Calculated properties

HSE06+D3 predicts that MgAl4ON4 in R3m has a volume of 10.1 Å³/atom.

r²SCAN+rVV10 gives Ge3TeSe2 in P3m1 a volume of 24.3 Å³/atom.

r²SCAN+U predicts that lithium metavanadate (LiVO3) in P2_1/c has a volume of 11.8 Å³/atom.

DFT-r2SCAN predicts that Na2TiMoO6 in P-31c has a volume of 12.2 Å³/atom.

DFT-r2SCAN gives ScPt5Bi2 in I4/mmm a volume of 21.2 Å³/atom.

DFT (LDA) gives Li2PrAlO4 in I-42m a volume of 10.5 Å³/atom.

DFT-r2SCAN gives Ti32CuC12N16 in R32 (spin-restricted) a volume of 10.4 Å³/atom.

r²SCAN+rVV10 gives anti-Ruddlesden–Popper Ca4As2O in I4/mmm a volume of 22.3 Å³/atom.

DFT-r2SCAN predicts that KMn5Ge3 in I4/mmm has a volume of 18.3 Å³/atom.

DFT-r2SCAN predicts that Ta2Se3 in P2_1/m has a volume of 20.4 Å³/atom.

DFT-r2SCAN gives ZrGa2Al in I4/mmm a volume of 17.1 Å³/atom.

HSEsol gives Sr7Sc16TeSe32 in P-1 a volume of 26.6 Å³/atom.

DFT-r2SCAN gives Na2BaMg(PO4)2 in P-3 a volume of 12.1 Å³/atom. Experiment gives Na2BaMg(PO4)2 (P-3) a volume of 12.17 Å³/atom (diffraction).

DFT-r2SCAN gives LiCu4Cd6Ga5S16 in P2 a volume of 21.2 Å³/atom.

DFT-r2SCAN predicts that indium(III) selenide (In2Se3) in R3m has a volume of 28.5 Å³/atom. When it is measured, the volume is 27.25 Å³/atom (diffraction).

DFT-r2SCAN gives CePrF6 in P321 a volume of 13.2 Å³/atom.